Calculated properties

Cd4S3Se in Pmm2, biaxial ε∥ = +0.8%, (001) plane by PBE (remark: without LO-TO splitting) → highest phonon wavenumber at q = 0 (without LO–TO splitting) 270 cm-1
Cd2SeTe in R3m by PET-OMat-S+D3(BJ) (machine-learned potential) (remark: without LO-TO splitting) → highest phonon wavenumber at q = 0 (without LO–TO splitting) 175 cm-1
CaMgCl4 in C2/m, -1% strain applied along the [010] axis by PET-OMAD-S+D3(BJ) (machine-learned potential) (remark: without LO-TO splitting) → highest phonon wavenumber at q = 0 (without LO–TO splitting) 323 cm-1
K2InGaSe4 in I-42m by LDA (remark: without LO-TO splitting) → highest phonon wavenumber at q = 0 (without LO–TO splitting) 257 cm-1
Pd3Co3Sn2 in R-3m by PET-OMat-S (machine-learned potential) (remark: without LO-TO splitting) → highest phonon wavenumber at q = 0 (without LO–TO splitting) 210 cm-1
W2Mo5CrN8 in Pm by SevenNet-0 (machine-learned potential) (remark: without LO-TO splitting) → highest phonon wavenumber at q = 0 (without LO–TO splitting) 574 cm-1
ZrTi2N3 in I4/mmm, biaxial ε∥ = -1%, (001) plane by PET-MAD-S 1.6 (machine-learned potential) (remark: without LO-TO splitting) → highest phonon wavenumber at q = 0 (without LO–TO splitting) 589 cm-1
Ba3BPO3 in P63/mmc by r2SCAN (remark: without LO-TO splitting) → highest phonon wavenumber at q = 0 (without LO–TO splitting) 1202 cm-1
BP in F-43m, constrained to the BAs lattice by PBE (remark: without LO-TO splitting) → highest phonon wavenumber at q = 0 (without LO–TO splitting) 668 cm-1; vs experiment: unstrained BP (zinc blende, F-43m): highest zone-centre phonon = 794 cm⁻¹ (300 K, Raman scattering)
rhombohedral InSe, at 3 GPa by PET-OMAD-S+D3(BJ) (machine-learned potential) (remark: without LO-TO splitting) → highest phonon wavenumber at q = 0 (without LO–TO splitting) 242 cm-1; vs experiment: InSe (gamma (layered), R3m) at ambient pressure: highest zone-centre phonon = 227 cm⁻¹ (Raman)
VN in P63/mmc by r2SCAN (remark: without LO-TO splitting) → highest phonon wavenumber at q = 0 (without LO–TO splitting) 600 cm-1
InCuP2O6 in C2 by MACE-MPA-0+D3(BJ) (machine-learned potential) (remark: without LO-TO splitting) → highest phonon wavenumber at q = 0 (without LO–TO splitting) 1006 cm-1
NaAgO2 in C2/m, shear strain of +4.5% between the [010] and [100] directions by PBEsol (remark: without LO-TO splitting) → highest phonon wavenumber at q = 0 (without LO–TO splitting) 580 cm-1
WO3 in Pm-3m, +1.6% biaxial strain in the (110) plane by PET-OMat-S (machine-learned potential) (remark: without LO-TO splitting) → highest phonon wavenumber at q = 0 (without LO–TO splitting) 620 cm-1
In2CO in P-6m2 by MACE-MPA-0 (machine-learned potential) (remark: without LO-TO splitting) → highest phonon wavenumber at q = 0 (without LO–TO splitting) 310 cm-1
SnSe in P63/mmc by PET-OMat-S (machine-learned potential) (remark: without LO-TO splitting) → highest phonon wavenumber at q = 0 (without LO–TO splitting) 145 cm-1
CdIn2Se4 in P-42m, +4.5% shear strain between [110] and [001] by PBEsol (remark: without LO-TO splitting) → highest phonon wavenumber at q = 0 (without LO–TO splitting) 209 cm-1
ZnGa2S4 in I-4, constrained to the ZnGa2Se4 lattice by PBEsol (remark: without LO-TO splitting) → highest phonon wavenumber at q = 0 (without LO–TO splitting) 314 cm-1
YAl3O6 in R3, -3.6% strain applied along the [0001] axis by MACE-MPA-0 (machine-learned potential) (remark: without LO-TO splitting) → highest phonon wavenumber at q = 0 (without LO–TO splitting) 757 cm-1
Ba2MnFeO6 in P4/mmm by PET-OMat-S (machine-learned potential) (remark: without LO-TO splitting) → highest phonon wavenumber at q = 0 (without LO–TO splitting) 441 cm-1
layered hexagonal AlN in P63/mmc by PBE+D3(BJ)-ATM (remark: without LO-TO splitting) → highest phonon wavenumber at q = 0 (without LO–TO splitting) 694 cm-1; vs experiment: AlN (F-43m): highest zone-centre phonon = 646 cm⁻¹ (film, infrared spectroscopic ellipsometry)
MgO in F-43m by PBEsol (remark: without LO-TO splitting) → highest phonon wavenumber at q = 0 (without LO–TO splitting) 495 cm-1; vs experiment: MgO (rocksalt, Fm-3m): highest zone-centre phonon = 396.5 cm⁻¹ (single crystal, 295 K, infrared reflectance)
CuGaC in F-43m by PBEsol (remark: doubtful; without LO-TO splitting) → highest phonon wavenumber at q = 0 (without LO–TO splitting) 295 cm-1
ZrZn2In in P4/mmm by MACE-MPA-0 (machine-learned potential) (remark: without LO-TO splitting) → highest phonon wavenumber at q = 0 (without LO–TO splitting) 197 cm-1